According to DFT-HSE06, a Zn-on-B substitution (next to 3 As and 1 P) in B4NP2As (Cm, No. 8) (1 of 16 replaced) (remark: doubtful: it includes the strain energy of another functional's geometry) has a substitution energy of 2.69 eV.
According to DFT-r2SCAN, the (11-20) surface of RuNiCu2 (R3m) (3.9 Å film) has a spin polarisation near the Fermi level of -27.74 % and a largest spin moment on one atom of 1.513 μB.
At the DFT-r2SCAN level, a neutral Ta-on-Cu antisite defect in Rb2CuTaS4 (Fddd, No. 70) (32-atom supercell, elemental reference states) shows a formation energy of 0.90 eV.
According to PET-OMAD-S+D3(BJ) (machine-learned potential), the (110) surface of Cs2Pt3Te4 (Fmmm) (6.0 Å film) has a surface energy of 0.87 J/m².
According to r2SCAN+D3(BJ), ordered Hf0.5Zr0.5W2 (F-43m, No. 216) has a formation energy of -0.14 eV per atom.
According to DFT-r2SCAN, a neutral Ti-on-Pt antisite defect in Ti3Pt2NiSi3 (Imm2, No. 44) (supercell size: 36 atoms) has a mean outward shift of the defect site's first shell of neighbours of 0.025 Å and a largest shift of a host atom of 0.075 Å.
At the DFT-HSE06 level, AgMnZrS4 (Imma, No. 74) (remark: not the ground state) shows a theoretical band gap of 0.00 eV.
According to r2SCAN+D3(BJ), a B-on-C substitution in BaZnCO3F2 (P6_3/m, No. 176) (dopant: B, 16.7%) has a net spin moment of the cell of 1 μB and a largest spin moment on one atom of 0.197 μB.
At the DFT-PBEsol level, CrAu12Ag3 (P4/mmm, No. 123) shows a lattice constant a of 4.087 Å and a lattice constant c of 16.06 Å.
According to r2SCAN+rVV10, a Ga-on-Se substitution in Ag2SeO3 (P2_1/c, No. 14) (1 of 8 replaced) (remark: doubtful: it includes the strain energy of another functional's geometry) has a substitution energy of -0.37 eV.
According to DFT-r2SCAN, an ultrathin sheet of AuHS (Aem2, No. 39) (layer number N = 1) has an ionization energy of 4.97 eV.
According to DFT-PBEsol, a P-on-C substitution in MgFe3C (R-3m, No. 166) (1 of 7 replaced) has a density of states within about 0.4 eV of the Fermi level of 0.855 states/eV per atom, a spin polarisation near the Fermi level of -46.95 %, a net spin moment of the cell of 27.53 μB and a largest spin moment on one atom of 1.414 μB.
According to DFT-r2SCAN, Y4Ga3Al (Pmm2) has a lattice constant a of 4.079 Å, a lattice constant b of 4.361 Å and a lattice constant c of 10.91 Å.
At the DFT-HSE06 level, a Zn-on-Mg substitution in Mg2Sc6CO (Fm-3m, No. 225) (1 of 6 replaced) shows a density of states within about 0.4 eV of the Fermi level of 0.515 states/eV per atom.
At the HSE03 level, an ordered Mg0.5Zn0.5S(1 1 0) slab (Pmn2_1, No. 31) (10.1 Å thick layer) shows an electron affinity of 3.07 eV.
At the DFT-r2SCAN level, a neutral Na-site vacancy in NaBiTi2O6 (R3, No. 146) (40-atom supercell, elemental reference states) shows a formation energy of 4.79 eV.
At the DFT-r2SCAN level, a Hf-on-Zr substitution (13-fold site) in Zr3AgZn2 (P4/mmm, No. 123) (1 of 12 replaced) shows a density of states within about 0.4 eV of the Fermi level of 0.799 states/eV per atom.
According to PET-OMat-S (machine-learned potential), Hf4CuGa (P4/mcc, No. 124) has a volume of 19.2 Å³ per atom.
At the r2SCAN+SOC level, Bi substituting for Al (6-fold site) in delta-Al3Ni2 (P-3m1) (1 in 18) shows a density of states within about 0.4 eV of the Fermi level of 0.252 states/eV per atom.
According to sX-LDA, YbOBr (P4/nmm, No. 129) has a volume of 18.4 Å³ per atom. Experiment gives it a volume of 19.84 Å³/atom (diffraction).
According to DFT-HSE06, a neutral H interstitial in Ba3Pd4Au4 (I-42m, No. 121) (33-atom supercell, elemental reference states) (remark: doubtful: it includes the strain energy of another functional's geometry) has a formation energy of -0.05 eV.
According to DFT-r2SCAN, ordered EuMg2Si0.5Ge1.5 (Amm2, No. 38) has a magnetic moment of 1.43 μB per atom.
At the r2SCAN+SOC level, the (110) surface of Hf4VN4 (I4/m) (14.6 Å film) shows a density of states within about 0.2 eV of the Fermi level of 0.408 states/eV per atom.
At the DFT-PBEsol level, a neutral Ni vacancy (site 3 of 3) in PtNi5Al6 (Cmmm) (36-atom cell, from the pure elements) shows a formation energy of 0.98 eV.